DFT results

Formula  Space group  Case  Method  Remark  Result  expt.
ordered Hf<sub>0.5</sub>Zr<sub>0.5</sub>Mo<sub>2</sub>  F-43m, no. 216  -  GGA-PBEsol  -  atomic volume 17.7 A^3/atom  -
NiSi<sub>4</sub>Ti<sub>2</sub>Zr  Pm, no. 6  [100], [010] shear strain component = +4.5%  GGA-PBE  -  avg. NN distance r<sub>NN</sub> 2.450 Å; shortest bond length from Si to its first coordination sphere 2.323 Å; maximum distance from Si to its first-shell neighbors 2.918 Å  -
LiPdAl2  Fm-3m  -  WC  without LO-TO splitting  highest optical phonon frequency at Γ 432 cm-1  -
InB3N3Sb  Pmm2  -  PBE+D3(BJ)  -  ΔE<sub>f</sub> -0.12 eV/atom  -
BiO<sub>6</sub>Pb<sub>2</sub>Ta  R-3, no. 148  -  GGA-PBEsol  doubtful  harmonic mean of the directional hole effective masses 0.493 m_e  -
AuRbSe  Cmcm, no. 63  ε<sub>biax</sub> = +1.6% in the (100) plane  GGA-PBEsol  -  ε(0) 9.9  -
alpha-Ga<sub>4</sub>GeO<sub>8</sub>  -  -  r²SCAN  -  atomic volume 10.9 A^3/atom  volume = 10.84 Å³/atom (diffraction)
Ag5CuIn2  Pmm2  -  DFT-LDA  doubtful: it includes the strain energy of another functional's geometry  ΔE<sub>f</sub> 0.02 eV/atom  -
AlGa<sub>5</sub>P<sub>3</sub>Sb<sub>3</sub>  R3, no. 146  -  r²SCAN  doubtful: it includes the strain energy of another functional's geometry  ΔE<sub>f</sub> -0.29 eV/atom  -
ordered Ni<sub>2</sub>Ge<sub>0.5</sub>Sn<sub>0.5</sub>  P-6m2, no. 187  at 7.5 GPa  WC  -  DOS within ~0.2 eV of E<sub>F</sub> 0.586 states/eV per atom  -
Al<sub>10</sub>Co<sub>2</sub>Cu<sub>2</sub>Ir  P4mm, no. 99  ε<sub>biax</sub> = +2% in the (001) plane  GGA-PBEsol  doubtful  out-of-plane strain ε<sub>⊥</sub> for the (001) orientation -1.071 %  -
B<sub>2</sub>C<sub>2</sub>MnRh<sub>3</sub>  P-6m2, no. 187  -2.4% uniaxial deformation along [0001]  r²SCAN  -  computed band gap 0.00 eV  -
NTi<sub>2</sub>  R-3m, no. 166  -  r²SCAN  -  atomic volume 12.5 A^3/atom  NTi2 (I41/amd): volume = 12.58 Å³/atom (diffraction)
O<sub>6</sub>Sr<sub>2</sub>TiV  P4/mmm, no. 123  ε<sub>biax</sub> = +0.8% in the (100) plane  GGA-PBE  -  DOS within ~0.2 eV of E<sub>F</sub> 0.249 states/eV per atom; near-E<sub>F</sub> spin polarization 75.83 %; max. atomic spin moment m<sub>s</sub> 0.827 Bohr magnetons; strain energy per atom 1.515 meV per atom; mean biaxial stress (tension positive) 2.761 GPa  -
CHgRu<sub>3</sub>  Pm-3m, no. 221  -2% uniaxial deformation along [110]  r²SCAN  -  DOS within ~0.2 eV of E<sub>F</sub> 0.620 states/eV per atom  -
InSe  -  2D form  GGA-PBE  -  E<sub>vac</sub> − E<sub>VBM</sub> 5.44 eV  -
ordered Ta<sub>0.5</sub>Nb<sub>1.5</sub>CN  Pmm2, no. 25  ε<sub>biax</sub> = +0.5% in the (001) plane  GGA-PBEsol  -  computed band gap 0.00 eV  -
HfZrO4  P-4m2  at 6 GPa  GGA-PBE  -  computed band gap 4.28 eV  -
B1 SrTe  -  ε<sub>biax</sub> = -0.8% in the (001) plane  HSE06@PBE  -  computed minimum direct band gap 3.179 eV  unstrained SrTe (Fm-3m): smallest direct gap = 3.6 eV (optical spectroscopy)
ordered Ga<sub>0.75</sub>Al<sub>0.25</sub>As  P3m1, no. 156  -0.75% uniaxial deformation along [0001]  PBE+D3+SOC  -  computed band gap 0.64 eV  Ga0.75Al0.25As (alloy, F-43m): band gap = 1.81 eV (film, 300 K, direct, reflectivity)
SnTe<sub>4</sub>Zr  I-4, no. 82  -  DFT-LDA  -  ΔE<sub>f</sub> -0.24 eV/atom  -
rutile (O<sub>2</sub>Ti)  -  uniaxially strained by -2.4% along [001], zero transverse strain  GGA-PBE  -  avg. NN distance r<sub>NN</sub> 1.939 Å; shortest bond length from Ti to its first coordination sphere 1.939 Å; maximum distance from Ti to its first-shell neighbors 1.997 Å  -
AlB<sub>5</sub>N<sub>6</sub>  P-62m, no. 189  at 0.5 GPa  PET-OMat-S+D3(BJ) (machine-learned potential)  -  atomic volume 9.3 A^3/atom  -
Au<sub>7</sub>InO<sub>4</sub>  C2/m, no. 12  ε<sub>biax</sub> = +2% in the (100) plane  TPSS  -  strain energy per atom 0.753 meV per atom; mean biaxial stress (tension positive) 0.324 GPa  -